DFT results

| Crystal | Symmetry | Theory | Remark | Result | experiment |
|---|---|---|---|---|---|
| rhombohedral WNi4 | R-3m | PET-OMat-S (machine-learned potential) | - | cell volume per atom 12.1 A^3/atom | WNi4 (I4/m): volume = 11.67 Å³/atom (diffraction) |
| monoclinic Ca2SiSe5 | Cm | r2SCAN | - | conduction-band effective mass 0.37 mₑ | - |
| cubic Co3Ge | Pm-3m | r2SCAN | doubtful | DOS within ~0.2 eV of E_F 0.995 states/eV per atom; average electron speed at the Fermi level 3.102 10⁵ m/s; spin polarisation of the electronic states near the Fermi level -56.68 % | - |
| MgAl2ZrO6 | P-3m1 | PBEsol | - | lowest zone-center optical phonon frequency (negative if imaginary) 124.0 1/cm; mean high-frequency relative permittivity 4.128; zero-frequency electronic refractive index (directional average) 2.032 | - |